First-principles data

Compound	Space group	System	experiment	Functional	Remark	Mean atomic volume [Å3/atom]
tetragonal Mo5Si3	-	+0.5% biaxial strain in the (001) plane	unstrained Mo5Si3 (I4/mcm): volume 14.17 Å³/atom (diffraction)	AM05	-	14
Al3CuEr2	R-3m	-	-	SevenNet-0 (machine-learned potential)	-	19
W5Co	Cmmm	-	-	MACE-MPA-0 (machine-learned potential)	-	15
Cd6MgSeTe6	Cm	-	-	PBE	-	35
HfZr2VN4	Pmm2	+2.4% uniaxial strain along [010]	-	PET-OMat-S (machine-learned potential)	-	12
Ga5InN6	P3m1	-	-	PBEsol	-	12
Heusler Pd2MnGe	Fm-3m	-	-	CHGNet 0.3.0 (machine-learned potential)	-	15
CdMg2O3	P-3m1	-	-	MACE-MPA-0 (machine-learned potential)	-	11
LiNa2F3	P-3m1	+1% biaxial strain in the (0001) plane	-	PET-OMAD-S (machine-learned potential)	-	11
GdKSeTe	R3m	+0.75% biaxial strain in the (0001) plane	-	MACE-MPA-0+D3(BJ) (machine-learned potential)	-	32
WC-type MoP	-	at 3 GPa	MoP (P-6m2) at ambient pressure: volume 14.35 Å³/atom (diffraction)	SevenNet-0 (machine-learned potential)	-	14
CoSi2	I4/mmm	-	CoSi2 (Fm-3m): volume 12.87 Å³/atom (diffraction)	SevenNet-l3i5 (machine-learned potential)	doubtful: it relaxed to a cell whose proportions differ from the given one's by over 8%	11
TaBiBa2O6	P4/mmm	-	-	SevenNet-0 (machine-learned potential)	-	16
MnVB4	Pmmm	-	-	PBEsol	-	8
ordered W0.25Mo0.75Te2	Imm2	-	-	optB88-vdW	-	27
Au3RbSe2	P-3m1	-0.75% uniaxial strain along [0001]	unstrained Au3RbSe2 (P-3m1): volume 28.17 Å³/atom (diffraction)	WC	-	28
ordered Sn0.375Ge0.625	Pm	-0.5% biaxial strain in the (001) plane	-	r2SCAN	-	27
PNbSb2O10	Pm	-	-	SevenNet-l3i5 (machine-learned potential)	-	14
HgCdAsCl	P3m1	at 1 GPa	-	PBE	-	31
β-CdP2	P4_32_12	-	volume 23.04 Å³/atom (diffraction)	PBE	-	24
ordered SnS0.2Te0.8	I4/mmm	-	-	PET-OMAD-S (machine-learned potential)	-	30
ZnBa2Sb2	Ibam	+0.5% biaxial strain in the (001) plane	unstrained ZnBa2Sb2 (Ibam): volume 35.37 Å³/atom (200 K, diffraction)	PET-MAD-S 1.6 (machine-learned potential)	-	36
Nb2LiKO6	R3	-1% biaxial strain in the (0001) plane	-	PBE	-	15
PtK2F6	P-3m1	-	volume 14.81 Å³/atom (diffraction)	r2SCAN	-	15
AgLaO2	R-3m	-	-	PBEsol	-	19
Zr2Hf2Se5Te3	Pm	-1.2% biaxial strain in the (100) plane	-	PBE+D3(BJ)	-	26
Pb7Bi4Se13	C2/m	-1% uniaxial strain along [100]	unstrained Pb7Bi4Se13 (C2/m): volume 28.80 Å³/atom (300 K, diffraction)	GFN1-xTB (tight binding)	-	26
AlGa2As3	Cm	-	-	GFN1-xTB (tight binding)	-	23
ordered Sn0.125Ge0.875	R3	+3.6% biaxial strain in the (0001) plane	-	PBE	-	24
PbGe	R3m	-	-	PBE	-	34
wurtzite BP	P6_3mc	+0.5% biaxial strain in the (0001) plane	unstrained BP (F-43m): volume 11.77 Å³/atom (diffraction)	GFN1-xTB (tight binding)	-	12
hexagonal Li3P	-	-	volume 14.63 Å³/atom (167 K, diffraction)	RPBE+D3	-	14